crystal & space group & functional & result & expt. \\
\hline
trigonal FeF2 & P-3m1, trigonal & r2SCAN+rVV10 & ρ_calc 4.37 g/cc; signed distance to the hull of all other phases (positive above) 121 meV per atom; cohesive energy 4.50 eV atom⁻¹ & FeF2 (P42/mnm): cohesive energy = 4.29 eV per atom (heats of formation); FeF2 (rutile, P42/mnm): density = 4.28 g/cm³ \\
hexagonal AgAc3GeS7 & P63, hexagonal & DFT-HSE06 & calculated smallest direct gap 3.31 eV; ρ_calc 5.99 g/cc; signed distance to the hull of all other phases (positive above) -36 meV per atom & - \\
tetragonal VMgHO2 & P4/mmm, tetragonal & DFT-r2SCAN & volume per atom 9.7 A^3/atom & - \\
triclinic KSi2BS6 & P1, triclinic & DFT-r2SCAN & ρ_calc 2.36 g/cc; signed distance to the hull of all other phases (positive above) 5 meV per atom; cohesive energy 4.27 eV atom⁻¹ & - \\
rhombohedral Pd2NaP & R-3m, rhombohedral & DFT-r2SCAN & ρ_calc 5.90 g/cc; cohesive energy 3.54 eV atom⁻¹; density of states at the Fermi energy 0.542 per eV per atom & - \\
trigonal InCsP2O7 & P312, trigonal & DFT-r2SCAN & volume per atom 14.9 A^3/atom & InCsP2O7 (P21/c): volume = 15.17 Å³/atom (293 K, diffraction) \\
monoclinic C3S2BrCl3 & P21/m, monoclinic & r2SCAN+D4 & calculated smallest direct gap 1.50 eV & - \\
Tl3FeF6 & P21/c & r2SCAN+rVV10 & largest atom-resolved magnetic moment 4.00 μ_B; magnetisation μ0M 0.00 T; min(E_non-FM) − EFM -3 meV per magnetic atom & - \\
orthorhombic WCoCl5 & C2221, orthorhombic & r2SCAN+U+rVV10 & formation energy per atom -0.97 eV atom⁻¹ & - \\
Mg2NbN3 & C2/c & DD-r2SCANH with spin-orbit coupling & Eg^dir − Eg (DD-r2SCANH) 0.49 eV & - \\
orthorhombic PbBa & Cmcm, orthorhombic & DFT-r2SCAN & formation energy per atom -0.79 eV atom⁻¹ & formation enthalpy = -36 kcal/mol (298 K) \\
trigonal GaMg2BiS5 & P3m1, trigonal & DFT-r2SCAN & formation energy per atom -1.06 eV atom⁻¹ & - \\
CdMnS2 & R3m & DFT-r2SCAN & formation energy per atom -0.94 eV atom⁻¹ & - \\
rhombohedral MnRbCl4 & R-3, rhombohedral & DFT-r2SCAN & net spin moment 0.67 μ_B/atom & - \\
trigonal Bi2LaLi2K & P-3m1, trigonal & DFT-r2SCAN & ρ_calc 5.49 g/cc; cohesive energy 2.94 eV atom⁻¹ & - \\
trigonal Fe3ICl5 & P31m, trigonal & r2SCAN+rVV10 & net spin moment 0.00 μ_B/atom & - \\